Compound, Space group, Case, Method, Remark, Result, measured
MnPBr(100) surface, #29, 5.8 Å film, PBE, not the ground state, highest spin magnetic moment among all atomic sites 2.999 μB, -
γ-HMnO2, -, -, PBEsol, not the ground state, lattice parameter a 5.254 Å; length of lattice vector b 5.171 Å; cell length c 5.260 Å; lattice parameter β (conventional cell) 113.2 deg, "a = 5.3, b = 5.278, c = 5.307 Å (on the paper's own axes)"
rock-salt AlAs, Fm-3m, -, PBE, -, lattice parameter a 5.304 Å; mass per unit volume 4.537 g/cc; mean NN distance 2.652 Å; shortest nearest-neighbor distance 2.652 Å, AlAs (F-43m): density 3.79 g/cm³ (298 K)
TaNbCN, #119, -, LDA, doubtful: it includes the strain energy of another functional's geometry, ΔE_f -1.0 eV per atom, -
SnSiS4, P-4m2, "Br substituting for S (next to 2 Si), 1 in 16", PBE+D3(BJ), -, "cell length c 10.85 Å; ⟨d_NN⟩ (dopant site, 2-fold coordination) 2.430 Å; relative change in volume per atom 2.613 %", -
RhGe, Pnma, "(001) surface, 16.1 Å film", PBEsol, -, mean NN distance 2.445 Å; height difference between the highest and lowest nuclei in the film 14.98 Å; shortest nearest-neighbor distance 2.422 Å, -
Ga4Se3S, P3m1, "neutral Ga-on-S antisite, 32-atom cell, from the pure elements", LDA, doubtful: it includes the strain energy of another functional's geometry, defect formation enthalpy ΔH_f 3.0 eV, -
Sb2SeTe2, #166, "two-dimensional crystal, 3 layers", PBE+D3(BJ), -, mean NN distance 2.953 Å; z_max − z_min of the atomic positions 26.76 Å; mean interlayer distance 9.759 Å, -
In4AlP3As2, #160, -, LDA, -, m_h* (harmonic average over directions) 0.095 m₀; arithmetic mean of the Voigt and Reuss shear moduli 33.28 GPa; modulus of elasticity (Hill average) 86.01 GPa; c11 119.7 GPa; c12 46.48 GPa, -
ZnCd2Mn3Te6, #149, -, SevenNet-l3i5 (machine-learned potential), not the ground state, c44 5.92 GPa; highest phonon frequency at q = 0 for the cell used in the calculation 153.6 cm⁻¹, -
thortveitite (scandium disilicate), -, "(110) face, 10.1 Å film", PBEsol, -, surface energy per unit area 1.0 J/m^2, -
ordered Zr0.2Ti0.8N(001) surface, #87, 4.3 Å film, r2SCAN, -, theoretical band gap E_g 0.0 eV, -